HSE06 run on lanthanum aluminum oxide (space group No. 74) finished: volume = 10.8 Å³ per atom [experimental value: LaAlO3 (Pm-3m): volume 11.08 Å³/atom (diffraction)]
PET-OMat-S (machine-learned potential) run on ScTiZn₄Al₂ (space group No. 123) finished: volume = 16.1 Å³ per atom
PET-OMat-S (machine-learned potential) run on V₂Co₃ (space group No. 139) finished: volume = 11.5 Å³ per atom
PBEsol run on Mo₃RuCN (space group No. 5) finished: volume = 11.8 Å³ per atom
HSE06 run on IrSn₂ (space group No. 225) finished: volume = 21.2 Å³ per atom [experimental value: volume 21.22 Å³/atom (diffraction)]
PET-MAD-S 1.6 (machine-learned potential) run on Fr₂AgAuS₂ (space group No. 12) finished: volume = 36.1 Å³ per atom
r2SCAN+rVV10 run on CuGa₃Bi₂Te₂ (space group No. 115) finished: volume = 29.2 Å³ per atom
r2SCAN run on Zn4SeS2Te (space group Cm) finished: volume = 22.5 Å³ per atom
rigid-ion Morse (force field) run on MgZn₃O₄ (space group No. 121), under uniaxial strain of +1% in the [100] direction finished: volume = 11.8 Å³ per atom
PET-OMAD-S (machine-learned potential) run on Zn₂LaSi₂ (space group No. 123) finished: volume = 18.0 Å³ per atom
PET-OMat-S (machine-learned potential) run on Pt₅In (space group No. 189), +1.6% isotropic strain within the (0001) plane finished: volume = 16.6 Å³ per atom
OFR2 run on Ge2SnS2Te (space group P3m1) finished: volume = 23.6 Å³ per atom
r2SCAN run on Y₃LuCo₄C₄ (space group No. 121) finished: volume = 14.9 Å³ per atom
Stillinger-Weber (force field) run on Cd₄SSeTe₂ (space group No. 160), -1% isotropic strain within the (0001) plane finished: volume = 29.5 Å³ per atom
rSCAN run on TiAuAl (space group No. 216) finished: volume = 18.6 Å³ per atom
r2SCAN run on SrZrN₂ (space group No. 166), +2.4% isotropic strain within the (0001) plane finished: volume = 15.2 Å³ per atom
HSE12 run on Cr₅Cu (space group No. 10) finished: volume = 11.2 Å³ per atom
SG4 run on ZrTiSi₄ (space group No. 12) finished: volume = 15.0 Å³ per atom
PET-MAD-S 1.6 (machine-learned potential) run on Y₂AlInO₆ (space group No. 8), -1% isotropic strain within the (100) plane finished: volume = 12.6 Å³ per atom
rVV10 run on In₃GaSe₂S₂ (space group No. 160) finished: volume = 27.6 Å³ per atom
PET-OMat-S+D3(BJ) (machine-learned potential) run on SrMg₂As₂ (space group No. 164) finished: volume = 24.4 Å³ per atom
r2SCAN+rVV10 run on CsKPb₂O₃ (space group No. 5) finished: volume = 23.8 Å³ per atom
HSE06 run on Ta₂GaC MAX phase finished: volume = 14.1 Å³ per atom
PBEsol run on Ag₃Hg₂In₃Te₈ (space group No. 81) finished: volume = 33.4 Å³ per atom
HSE06 run on TaRhPtPd (space group No. 119) finished: volume = 15.0 Å³ per atom
PBEsol run on Cd₅SSeTe₃ (space group No. 160) finished: volume = 30.9 Å³ per atom
LDA run on Si₂CGe (space group No. 122), -0.75% isotropic strain within the (001) plane finished: volume = 14.5 Å³ per atom
HSE06 run on InGa₃As₂Sb₂ (space group No. 6) finished: volume = 27.2 Å³ per atom
HSE06 run on monteponite (cadmium monoxide), +1.2% isotropic strain within the (001) plane finished: volume = 13.2 Å³ per atom [experimental value: unstrained CdO (Fm-3m): volume 12.94 Å³/atom (diffraction)]
vdW-DF2 run on Ir₂CuZn (space group No. 99) finished: volume = 15.2 Å³ per atom
optB86b-vdW run on YScIn2N4 (space group P4/mmm) finished: volume = 13.0 Å³ per atom
r2SCAN+D3(BJ) run on MgS (space group P4/nmm) finished: volume = 20.1 Å³ per atom [experimental value: MgS (Fm-3m): volume 17.61 Å³/atom (diffraction)]